Calculated properties

When La5Ga4 [C2/m] is calculated with hybrid DFT (HSE06), the density of states within about 0.2 eV of the Fermi level is 0.588 states/eV per atom.

We ran rigid-ion Morse (force field) on Mg2SiGeO6 [C2/m] and found that its shear modulus (Hill average) is 71.98 GPa, its Young's modulus (Hill average) is 193.1 GPa, its Poisson's ratio (Hill average) is 0.342, its longitudinal speed of sound in a polycrystal is 8.154 km/s, its transverse speed of sound in a polycrystal is 3.999 km/s and its elastic Debye temperature is 641.6 K.

We ran DFT (r2SCAN) on Cu₄Pd₄Mg [I4/mmm, no. 139] and found that its calculated band gap is 0.0 eV.

We ran optB88-vdW on Ag4CuIn5 [P3m1] and found that its density of states within about 0.2 eV of the Fermi level is 0.344 states/eV per atom.

When TaLaSr₂O₆ [R3̄, no. 148] is calculated with SevenNet-0 (machine-learned potential), the volume is 16 Å³/atom.

We ran hybrid DFT (HSE06) on Pt₃MnY₂Si₄ [P4̄m2, no. 115] and found that its lowest optical phonon at the zone centre (negative if imaginary) is 74.83 cm⁻¹.

We ran r²SCAN+D3(BJ) on Ti₃S₃SeTe₂ [Cm, no. 8] and found that its formation energy is -1.2 eV/atom.

We ran DFT (PBEsol) on NiIrMnTa [Pmmm, no. 47] and found that its net magnetic moment is 0.4 μB/atom.

When AlIn₅P₄Sb₂ [Pmm2, no. 25] is calculated with PET-OMat-S (machine-learned potential), the bulk modulus is 51 GPa.

We ran DFT (r2SCAN) on ScYN₂ [C2, no. 5] and found that its volume is 13 Å³/atom.

When SrPbSTe [R3m, no. 160] is calculated with hybrid DFT (HSE06), the bulk modulus is 43 GPa.

We ran hybrid DFT (HSE06) on niobium subcarbide [P3̄m1, no. 164] (+2% biaxial strain in (112̄0), no Poisson relaxation) and found that its calculated band gap is 0.0 eV. When unstrained NbC0.5 (alloy, orthorhombic) is measured, the band gap is 0 eV (a metal, no gap).

We ran r²SCAN+D3(BJ) on C₈H₆N₂O₂S₄ [P1̄, no. 2] (external pressure of 1.5 GPa) and found that its volume is 11 Å³/atom. In experiments on C8H6N2O2S4 (P-1) at ambient pressure, the volume is 12.81 Å³/atom (298 K, diffraction).

We ran hybrid DFT (HSE06) on Ta₄C₃P [R3̄m, no. 166] and found that its density of states within about 0.2 eV of the Fermi level is 0.321 states/eV per atom.

We ran hybrid DFT (HSE06) on BaMn2Si2 [I4/mmm] (remark: doubtful: it relaxed to a cell whose proportions differ from the given one's by over 8%) and found that its net magnetic moment is 0.0 μB/atom.

We ran hybrid DFT (HSE06) on ordered In₀.₅Ga₀.₅P₀.₅As₀.₅ [Pmm2, no. 25] (+1.6% isotropic strain within the (001) plane) and found that its calculated smallest direct gap is 1.058 eV, its energy relative to the unstrained cell is 4.020 meV/atom and its mean in-plane stress, positive in tension is 1.652 GPa.

When Al₄Mg₄Cr₃ [Cm, no. 8] is calculated with hybrid DFT (HSE06), the largest spin moment on one atom is 3.982 μB.

We ran BEEF-vdW on SnFe₇ [I4/mmm, no. 139] and found that its formation energy is 0.0 eV/atom.

When titanium oxydifluoride [P4/mmm, no. 123] is calculated with AM05, the calculated band gap is 2.2 eV. Experimentally, TiOF2 (cubic, Pm-3m) has a band gap of 2.97 eV (powder, UV-Vis diffuse reflectance).

When RhIrMn₃Se₈ [Cm, no. 8] (external pressure of 4 GPa) is calculated with OFR2 (remark: not the ground state), the net magnetic moment is 0.7 μB/atom.

When Zn3STe2 [C222] (-2.25% biaxial strain in the (001) plane) is calculated with hybrid DFT (HSE06), the calculated band gap is 1.2 eV.

When MnNd₂O₄ [I4/mmm, no. 139] (constrained to the Nd₂CuO₄ lattice) is calculated with DFT (PBEsol), the net magnetic moment is 1.3 μB/atom.

We ran MACE-MPA-0 (machine-learned potential) on InFe₄Hf₃ [R3̄m, no. 166] and found that its elastic constant C44 is 74.89 GPa, its Poisson's ratio (Hill average) is 0.268, its longitudinal speed of sound in a polycrystal is 4.517 km/s, its transverse speed of sound in a polycrystal is 2.545 km/s and its elastic Debye temperature is 338.7 K.

When Ti4MoPt3 [P4/mmm] (on the lattice of Ti4MoCo3) is calculated with DFT (r2SCAN), the density of states within about 0.2 eV of the Fermi level is 1.001 states/eV per atom.

We ran rVV10 on SrSb4O6Br2 [I4/mmm] (-0.75% biaxial strain in the (001) plane) and found that its volume is 18 Å³/atom.

When TiNb2In [P42/mmc] is calculated with hybrid DFT (HSE06), the density of states within about 0.2 eV of the Fermi level is 0.939 states/eV per atom.

We ran MACE-MPA-0 (machine-learned potential) on Ni₇Ge₄ [Imm2, no. 44] and found that its volume is 12 Å³/atom.

When Ga₃In₄P₃As₄ [R3m, no. 160] (external pressure of 4.5 GPa) is calculated with hybrid DFT (HSE06), the calculated smallest direct gap is 1.010 eV.

We ran optB88-vdW on Ni₃CoPtFe₅ [P4mm, no. 99] and found that its density of states within about 0.2 eV of the Fermi level is 0.838 states/eV per atom, its spin polarisation near the Fermi level is -48.70 % and its largest spin moment on one atom is 2.645 μB.

We ran hybrid DFT (HSE06) on WSc₆O₁₂ [R3̄, no. 148] (+1.2% isotropic strain within the (0001) plane) and found that its lattice constant a is 9.367 Å, its lattice constant c is 8.664 Å, its density is 4.884 g/cm³, its mean distance to the nearest neighbour is 2.007 Å, its shortest distance from O to its first shell of neighbours is 1.920 Å and its longest distance from O to its first shell of neighbours is 2.240 Å. Experiment gives unstrained WSc6O12 (R-3) a = 9.326, c = 8.826 Å (diffraction).

When Zn₂MgCa₃N₂As₂ [Pm, no. 6] is calculated with PET-OMat-S (machine-learned potential), the volume is 19 Å³/atom.

We ran PBEsol+DMFT on RuSr₃O₆ [C2/m, no. 12] (-1.5% [100] uniaxial strain, lateral dimensions fixed) and found that its largest lasting moment of a d shell in the paramagnet is 1.489 μB, its largest instantaneous moment of a d shell is 2.126 μB and its mass enhancement of the quasiparticles is 2.428.